Computed values

1. stishovite (SiO2), (0 0 1) surface, 4.0 Å thick film: PW91 calculated band gap 1.80 eV; vs measured: bulk SiO2 (P42/mnm): optical gap 8.75 eV (single crystal, 290 K, optical absorption threshold)
2. GaAlN2 (Pmn21): HSE06@PBE calculated band gap 4.28 eV
3. SnGeSe2 (P21/m), isolated sheet, layer number N = 1: HSE06@PBE calculated band gap 1.25 eV
4. rhombohedral Sb (R-3m), (11-20) surface, 6.6 Å film: DFT-PBE calculated band gap 0.30 eV; vs measured: bulk Sb (amorphous): band gap 0.1 eV
5. PbSn2SSe2 (P-3m1), (10-10) surface, 10.9 Å thick film: DFT-HSE06 (remark: doubtful: the step to a band edge, which was taken from another method's bands, may not hold here) calculated band gap 0.65 eV
6. SnPbSi4Ge6 (P1): DFT-PBEsol calculated band gap 0.00 eV
7. Sn3GeO8 (P2/m): rSCAN calculated band gap 1.54 eV
8. GaAlPSb (P2221): HSE03 calculated band gap 0.90 eV